r2SCAN run on SnCoLa4 (110) in C2/m finished: surface energy = 0.64 J/m²
r2SCAN, of the electrons alone, at long wavelengths run on ZrLi11Sb5 in Cm finished: birefringence = 0.138, refractive index = 3.062
r2SCAN, with independent particles run on Co7Ge in Cmmm finished: film's extinction coefficient k at 248 nm = 1.93, film's refractive index n at 248 nm = 1.52
r2SCAN run on Nb3B2 (100) in P4/mbm finished: surface energy = 3.30 J/m²
TASK run on 1T-platinum disulphide in P-3m1 finished: calculated band gap = 0.61 eV; vs measured: band gap = 0.7 eV (powder, quoted from Hulliger)
r2SCAN run on Sc2Co2Al in Immm finished: magnetic moment = 0.00 μB per atom
a thermal average over PBEsol's bands (fitted to HSE06's) run on Nd2SrO4 in Fd-3m finished: electrons' conductivity mass on HSE06's bands = 0.466 mₑ
PBEsol run on hexagonal chromium disilicide finished: density = 5.17 g/cm³, energy above competing phases = 13 meV/atom; vs measured: density = 4.91 g/cm³ (C40)
r2SCAN+rVV10 run on Pd3SrO6 in Cmmm finished: magnetic moment = 0.00 μB per atom
r2SCAN+rVV10 run on IrHf3 in I-42m finished: shear modulus = 35 GPa, Young's modulus = 96 GPa
r2SCAN+rVV10 run on ZnCuAgGeTe4 in I-4 finished: magnetic moment = 0.00 μB per atom
AMSET (on r2SCAN's bands) run on hexagonal gallium monotelluride in P63/mmc finished: mobility of electrons in the photodiode = 323.7 cm²/(V s), mobility of holes in the photodiode = 266.4 cm²/(V s)
r2SCAN+rVV10 run on chalcopyrite AgTlSe2 in I-42d finished: shear modulus = 11 GPa, Young's modulus = 30 GPa
r2SCAN+rVV10 run on Sr4HfTi3O12 in Cmmm finished: formation energy = -3.55 eV per atom
r2SCAN run on Al3Sc7 in Immm finished: formation energy = -0.33 eV per atom
r2SCAN run on La5NaTe8 in I-4 finished: density = 6.27 g/cm³, energy above competing phases = 4 meV/atom, cohesive energy = 4.60 eV/atom